First-principles data

Calculations on YAlO3 [R-3c] (on the lattice of LaAlO3) with HSE06@PBE yield a theoretical band gap Eg of 6.95 eV.
Calculations on ScInO3 [P6_3/mmc, hexagonal] with WC yield a theoretical minimum direct band gap of 2.297 eV.
Calculations on Li4TiO4 (lithium orthotitanate) [Cmcm, orthorhombic] (strained +6.75% in shear between [001] and [010]) with SevenNet-0 (machine-learned potential) yield an E_strained − E_unstrained of 5.871 meV/atom and a σ_shear of 2.704 GPa.
With DFT-PBE, we obtain for NbRuO4 [Cmmm, orthorhombic] ((001) biaxial strain, ε = -2.4%) a theoretical band gap Eg of 0.00 eV.
In the lab, unstrained PbZrO3 (Pbam) shows a volume of 14.25 Å³/atom (300 K, diffraction). With DFT-PBEsol, we obtain for PbZrO3 (lead(II) zirconate) [Cmcm, orthorhombic] (under uniaxial strain of +1.6% in the [100] direction) an average volume per atom of 14.0 Å³ per atom.
Calculations on CdHgO2 [P4/mmm] with r2SCAN+SOC yield an average DOS within approximately ±0.2 eV of the Fermi level of 0.143 states/eV per atom.
Calculations on FePI [Pmn2_1, orthorhombic] with SevenNet-0 (machine-learned potential) (remark: without LO-TO splitting) yield a top zone-centre optical mode of 363 cm⁻¹.
Calculations on WSeTe [P-6m2, hexagonal] ((0001) biaxial strain, ε = +0.75%) with rev-vdW-DF2 yield a directionally averaged hole effective mass (harmonic mean) of 0.625 m_0, an E_strained − E_unstrained of 1.476 meV/atom and an average in-plane stress (tensile positive) of 1.353 GPa.